HfZn5 [Cmmm] by HSE (remark: without LO-TO splitting) => highest zone-center phonon 194 cm-1
rock-salt GaTe, uniaxial strain ε = -2% along [111] by r²SCAN (remark: without LO-TO splitting) => highest zone-center phonon 81 cm-1 [lab value: unstrained GaTe (C2/m): highest zone-centre phonon 284 cm⁻¹ (Raman scattering)]
MoIr5 [No. 65], in the unit cell of CrIr5 by GGA-PBEsol (remark: without LO-TO splitting) => highest zone-center phonon 251 cm-1
Sc3RhZn2 [No. 123], in the unit cell of Y3RhZn2 by PET-OMat-S (machine-learned potential) (remark: without LO-TO splitting) => highest zone-center phonon 189 cm-1
SnPtS2Se2 [P-6m2] by LDA (remark: without LO-TO splitting) => highest zone-center phonon 289 cm-1
HfPtS3Te [No. 156] by rVV10 (remark: without LO-TO splitting) => highest zone-center phonon 300 cm-1
Sr2P2O7 [No. 12], +2.25% [001]/[010] shear strain by r²SCAN (remark: without LO-TO splitting) => highest zone-center phonon 1103 cm-1
LiHS [Ama2], on the lattice of LiHSe by HSE (remark: without LO-TO splitting) => highest zone-center phonon 2685 cm-1
GaAlNP [No. 156], uniaxial strain ε = +4.5% along [0001] by GGA-PBEsol (remark: without LO-TO splitting) => highest zone-center phonon 604 cm-1
SrCaAuSb [F-43m] by MACE-MPA-0 (machine-learned potential) (remark: without LO-TO splitting) => highest zone-center phonon 142 cm-1
TiNi2 [No. 227], uniaxial strain ε = +0.8% along [001] by PET-OMAD-S (machine-learned potential) (remark: without LO-TO splitting) => highest zone-center phonon 414 cm-1
InGa3P3Sb [No. 160] by r²SCAN (remark: without LO-TO splitting) => highest zone-center phonon 365 cm-1
Ca2LaTaO6 [No. 12] by GGA-PBEsol (remark: without LO-TO splitting) => highest zone-center phonon 762 cm-1
CsNaLi2Sn2S4 [No. 8] by MACE-MPA-0 (machine-learned potential) (remark: without LO-TO splitting) => highest zone-center phonon 413 cm-1
Mg6NiPtPd4 [No. 139], uniaxial strain ε = +1.6% along [001] by MACE-MPA-0 (machine-learned potential) (remark: doubtful: it relaxed to a cell whose proportions differ from the given one's by over 8%; without LO-TO splitting) => highest zone-center phonon 281 cm-1
RuCuAl2 [No. 225] by LDA (remark: without LO-TO splitting) => highest zone-center phonon 331 cm-1
antiperovskite Sc3InN [No. 221] by optB88-vdW (remark: without LO-TO splitting) => highest zone-center phonon 468 cm-1
Hf3TaP [No. 221] by HSE (remark: without LO-TO splitting) => highest zone-center phonon 530 cm-1
GeSi2 [No. 74] by GGA-PBEsol (remark: without LO-TO splitting) => highest zone-center phonon 495 cm-1
CoPdAu2In [No. 156] by HSE (remark: not the ground state; without LO-TO splitting) => highest zone-center phonon 216 cm-1
Y2Ni2Cu [No. 71] by PET-OMat-S (machine-learned potential) (remark: without LO-TO splitting) => highest zone-center phonon 204 cm-1
Mg2SbN [No. 166], in the unit cell of Mg2BiN by GGA-PBEsol (remark: without LO-TO splitting) => highest zone-center phonon 444 cm-1
Sc3GaO [No. 221], in the unit cell of Sc3FeO by GGA-PBEsol (remark: without LO-TO splitting) => highest zone-center phonon 549 cm-1
Ga4C3 [R-3m], -1.6% biaxial strain in the (0001) plane by r²SCAN (remark: without LO-TO splitting) => highest zone-center phonon 687 cm-1